Computed values

compound & space group & case & theory & remark & result & experimental value \\
\hline
TaPO & C2/m & - & SevenNet-l3i5 (machine-learned potential) & - & G$_{VRH}$ 29.24 GPa; polycrystalline Young's modulus (Hill) 80.58 GPa & - \\
MgCd$_2$SnO$_4$ & Amm2 & +1% axial strain in the [010] direction & MACE-MPA-0+D3(BJ) (machine-learned potential) & doubtful: it relaxed to a cell whose proportions differ from the given one's by over 8% & E$_{strained}$ − E$_{unstrained}$ 0.233 meV atom⁻¹; stress along the uniaxial loading direction (positive for tension) 0.507 GPa & - \\
chalcopyrite AgGaS2 & I-42d & +3% biaxial strain in the (001) plane & PET-OMat-S (machine-learned potential) & - & V/N 22.4 Å3/atom & unstrained AgGaS2 (I-42d): volume = 21.30 Å³/atom (diffraction) \\
K$_3$GaSe$_3$ & P2$_1$/c & - & PET-OMat-S (machine-learned potential) & - & V/N 32.9 Å3/atom & - \\
Ba$_2$H$_3$NO$_6$ & P$\bar{6}$2m & - & r2SCAN meta-GGA & - & V/N 13.2 Å3/atom & volume = 13.09 Å³/atom (150 K, diffraction) \\
Zr$_8$CN$_7$ & C2/m & ε = +3.6% along [100], all other strain components zero & optB88-vdW & - & electronic density of states near the Fermi level (within about 0.4 eV) 0.317 states/eV per atom & - \\
antiperovskite Ca$_3$SnO & Pm$\bar{3}$m & +1.5% axial strain in the [001] direction & DFT-LDA & - & E$_{strained}$ − E$_{unstrained}$ 1.651 meV atom⁻¹; stress along the uniaxial loading direction (positive for tension) 1.633 GPa & - \\
MgBe2P2 & P-3m1 & on the lattice of MgBe2As2 & DFT (PBEsol) & - & average nearest-neighbor distance 2.374 Å; average nearest-neighbor distance at the 4-coordinate P site 2.273 Å & - \\